DFT results

A sheet of WMoS4 (Pmmn) (3 layers) was studied in HSEsol, where its calculated electronic band gap equals 1.61 eV. Experimentally, WMoS4 (alloy, P63/mmc) has an optical gap of 1.87 eV (1 layer, reflectance contrast at room temperature). A 2D slab of Janus SnSSe (P3m1) (4L) was studied in HSE06@PBE, where its calculated electronic band gap equals 1.06 eV. When SnSSe (alloy, P-3m1) is measured, the band gap is 1.59 eV (nanostructure, diffuse reflectance). an ordered InAs0.5Sb0.5(100) slab (Pmn21) (film thickness 6.8 Å) was studied in PBE, where its calculated electronic band gap equals 0.43 eV. Experimentally, InAs0.5Sb0.5 (alloy, zinc blende, F-43m) has a band gap of 0.11 eV (film, 5 K, magneto-infrared transmission). a beta-tin Si(001) slab (I41/amd) (film thickness 9.8 Å) was studied in RPBE, where its calculated electronic band gap equals 0.00 eV. Measurements on bulk Si (Fd-3m) find a band gap of 1.12 eV (298 K). Within PBE, ordered In0.25Al0.75N (P3m1) is found to have a calculated electronic band gap of 1.42 eV. Within HSE06@PBE, ordered CdSe0.5S0.5 (P-4m2) is found to have a calculated electronic band gap of 1.65 eV. A 2D slab of Bi1 Sb1 Se8 Ta2 was studied in RPBE, where its calculated electronic band gap equals 0.00 eV. a fluorite-type LuH2(110) slab (Fm-3m) (film thickness 5.3 Å) was studied in PBEsol, where its calculated electronic band gap equals 0.00 eV. Experimentally, bulk LuH2 (Fm-3m) has a band gap of 0 eV (a metal, no gap). a C2 Nb1 V1(11-20) slab (P-6m2) (film thickness 7.3 Å) was studied in r2SCAN, where its calculated electronic band gap equals 0.00 eV. Within r2SCAN, a 2D slab of Ge1 S2 (P42/nmc) (1L nanosheet) is found to have a calculated electronic band gap of 1.87 eV. In experiments on bulk Ge1 S2 (phase not stated), the band gap is 3.4 eV. Within PBE0@PBE, a zinc-blende GaN(110) slab (film thickness 9.7 Å) is found to have a calculated electronic band gap of 3.30 eV. As measured, bulk GaN (F-43m) has a band gap of 3.28 eV. Within r2SCAN, an ordered Si0.5Ge0.5(100) slab (Pnma) (H-terminated 16.3 Å slab) is found to have a calculated electronic band gap of 0.71 eV. Measurements on Si0.5Ge0.5 (alloy, amorphous) find an optical gap of 1.45 eV (film, hydrogenated a-Si,Ge:H, about 50 at.% Ge, glow discharge, Tauc plot). Within revPBE, wurtzite AlN is found to have a calculated electronic band gap of 4.25 eV. In the lab, AlN (P63mc) shows a band gap of 6.2 eV (adamantine, 300 K). an ordered Mg0.25Zn0.75O(11-20) slab (R-3m) (film thickness 4.6 Å) was studied in HSE03 (remark: doubtful: the step to a band edge, which was taken from another method's bands, may not hold here), where its calculated electronic band gap equals 0.61 eV. In experiments on Mg0.25Zn0.75O (alloy, P63mc), the band gap is 3.83 eV (film, optical absorption). Within HSE06@PBE, an ordered Ga0.5Al0.5N(11-20) slab (R3m) (film thickness 9.4 Å) is found to have a calculated electronic band gap of 3.34 eV. ordered PbTe0.25S0.75 (Pm-3m) was studied in PW91, where its calculated electronic band gap equals 0.24 eV. Within GW (G0W0@PBEsol), In2AlGaP3As (Amm2) is found to have a calculated electronic band gap of 1.35 eV. The (11-20) surface of PbCdSSe (R3m) (8.0 Å film) was studied in LDA, where its calculated electronic band gap equals 1.39 eV. Within PBEsol, ordered Al0.25Ga0.75N (Amm2) is found to have a calculated electronic band gap of 2.20 eV. Experimentally, Al0.25Ga0.75N (alloy) has an optical gap of 4.2 eV (film, nanostructure, 10 K, approximate absorption edge, waveguide layer in GaN quantum dot heterostructure, photoluminescence excitation). a C14 ZrOs2(10-10) slab (film thickness 13.4 Å) was studied in LDA, where its calculated electronic band gap equals 0.00 eV. Measurements on bulk ZrOs2 (C14, P63/mmc) find a band gap of 0 eV (a metal, no gap). an ordered Ge0.5Si0.5O2(010) slab (Cmmm) (film thickness 12.3 Å) was studied in WC, where its calculated electronic band gap equals 2.46 eV. Within HSE06@PBE, an O2 Te1(010) slab (P212121) (film thickness 7.4 Å) is found to have a calculated electronic band gap of 4.42 eV. In experiments on bulk O2 Te1 (α, P41212), the optical gap is 3.75 eV. Within PBEsol, ordered Ga0.25Al0.75Sb (Amm2) is found to have a calculated electronic band gap of 0.47 eV. Within PBE, the (100) surface of MnFeCo (Fmm2) (4.1 Å film) is found to have a calculated electronic band gap of 0.00 eV.